Calculations on the (0001) facet of NiNb (space group R-3m) with DFT-r2SCAN yield a surface energy of 2.30 J/m². With the study of doping limits (r2SCAN, against HSE06's band edges), we obtain for ordered ZnGe0.5Si0.5P2 (space group I-4) a n-type doping limit below the conduction-band bottom of 0.09 eV and a p-type doping limit above the valence-band top of -0.05 eV. With r2SCAN+rVV10, we obtain for the (010) surface of GaThN (space group Cmcm) a surface energy of 1.14 J/m². Calculations on monoclinic MnCoLa2O6 with DFT-HSE06 yield a volume of 11.8 Å³ per atom. Calculations on HfSiSe (space group P4/nmm) with DFT-r2SCAN yield a formation energy of -1.10 eV per atom. With the study of adsorption in HSE06 (starting from r2SCAN's structures), we obtain for the (0001) surface of Ag2MnWO6 (space group P-31c) (slab: large) an adsorption energy of CO by HSE06 of -0.70 eV. With DFT-r2SCAN, we obtain for Sn4CuIr3 (space group Pmn2_1) a density of 11.94 g/cm³, an energy above competing phases of 39 meV/atom, a cohesive energy of 4.99 eV/atom and a states at Fermi level of 0.46 per eV per atom. With r2SCAN+rVV10, we obtain for the (01-12) surface of MgSi4C4O (space group R3m) (remark: may be polar) a surface energy of 3.25 J/m². With DFT-r2SCAN, we obtain for Ca2Sc8Pt9 (space group R-3m) a bulk modulus of 98 GPa. With DFT-r2SCAN, we obtain for MgCa3O (space group Pm-3m) a shear modulus of 25 GPa and a Young's modulus of 63 GPa. With DFT-r2SCAN, we obtain for Mg2Li2O3 (space group R-3m) a formation energy of -2.52 eV per atom. With DFT-r2SCAN, we obtain for Cu2MgTe2 (space group P-3m1) a net magnetic moment of 0.00 μB per atom. With DFT-r2SCAN, we obtain for PaLi3O4 (space group Pm-3n) a formation energy of -2.67 eV per atom. Calculations on indium-site magnesium (Mg_{In}) in TiIn2ZnN4 (space group Pmn2_1) with r2SCAN, against HSE06's band edges yield a defect's donor level, below the conduction-band bottom of 2.33 eV, a dopant acceptor level above the valence-band top of 0.37 eV and a defect's deepest level, from the nearer band edge of 0.37 eV. With DFT-HSE06, we obtain for In3AlN4 (space group Cm) a formation energy of -0.26 eV per atom. With DFT-r2SCAN, we obtain for the (111) facet of eta-carbide-type Ir2Ti4O a surface energy of 2.29 J/m². Calculations on Al2InZr (space group P4/mmm) with DFT-r2SCAN yield a density of 5.76 g/cm³, an energy above competing phases of 103 meV/atom, a cohesive energy of 4.18 eV/atom and a states at Fermi level of 0.51 per eV per atom. With r2SCAN+U, we obtain for the (310) facet of Ge2MoO6 (space group C2/c) a surface energy of 0.76 J/m². Calculations on Mn5O8 (space group R-3m) with r2SCAN+U yield a volume of 10.7 Å³ per atom. In experiments on Mn5O8 (C2/m), the volume is 10.42 Å³/atom (diffraction). With DFT-r2SCAN, we obtain for SrLi4Si2S2 (space group P-3m1) a shear modulus of 38 GPa and a Young's modulus of 90 GPa. With DFT-r2SCAN, we obtain for the (110) facet of CsCl-type RuHf a surface energy of 2.54 J/m². With DFT-r2SCAN, we obtain for PdSe (space group R3m) a volume of 19.3 Å³ per atom. As measured, PdSe (P42/mbc) has a volume of 19.50 Å³/atom (153 K, diffraction). With r2SCAN+U, we obtain for Ni3Zn2O8 (space group R-3m) a theoretical least direct gap of 0.36 eV. Calculations on Sb3AtI9Br5Cl18 (space group P1) with DFT-HSE06 yield a theoretical band gap of 1.52 eV. With r2SCAN+rVV10, we obtain for Al2Te2Se (space group Cc) a bulk modulus of 30 GPa. Calculations on InLi5Te3 (space group Pnma) with r2SCAN+rVV10 yield a density of 4.20 g/cm³, an energy above competing phases of 65 meV/atom and a cohesive energy of 2.99 eV/atom. Calculations on KH2S3 (space group P1) with r2SCAN+rVV10 yield a shear modulus of 4 GPa and a Young's modulus of 11 GPa. With DFT-r2SCAN, we obtain for V4Ba3O13 (space group C2/c) a net magnetic moment of 0.00 μB per atom. Calculations on the (100) facet of InO4N (space group Aem2) with band alignment in G0W0 (on r2SCAN's bands) yield an ionisation energy by G0W0 of 10.71 eV and an electron affinity by G0W0 at the most stable face of 6.25 eV. Calculations on Ca3PbCdS5 (space group Cm) with DFT-r2SCAN yield a density of 4.27 g/cm³, an energy above competing phases of 44 meV/atom and a cohesive energy of 4.22 eV/atom. Calculations on the (13-3) facet of V2HgO6 (space group P-1) with r2SCAN+rVV10 yield a surface energy of 0.64 J/m². With DFT-r2SCAN, we obtain for YTbSb2 (space group P4/mmm) (remark: 4f moments left out) a net magnetic moment of 0.00 μB per atom.